First-principles data

Pb2ZnSTe2 (P-3m1) by LDA → bulk modulus 60 GPa
CuAl5 intermetallic (P4/mmm) by GGA-PBEsol → bulk modulus 95 GPa
MoV2 intermetallic (Fd-3m) by MACE-MPA-0 (machine-learned potential) → bulk modulus 211 GPa
thortveitite (scandium disilicate) (C2/m) by PET-OMAD-S (machine-learned potential) → bulk modulus 164 GPa
defect chalcopyrite zinc gallium telluride by PET-OMAD-S (machine-learned potential) → bulk modulus 33 GPa; vs observed: ZnGa2Te4 (alloy, I-42m): bulk modulus = 39.8 GPa (295 K, diamond-anvil X-ray diffraction to 12.1 GPa)
chalcopyrite Ga2PAs (I-42d) by PET-OMAD-S (machine-learned potential) → bulk modulus 71 GPa
B1 rubidium chloride, under 2 GPa by GGA-PBE → bulk modulus 24 GPa; vs observed: RbCl (Fm-3m) at ambient pressure: bulk modulus = 15.58 GPa (298 K, isothermal)
aluminum arsenide by PET-OMAD-S (machine-learned potential) → bulk modulus 67 GPa; vs observed: bulk modulus = 77 GPa (zincblende)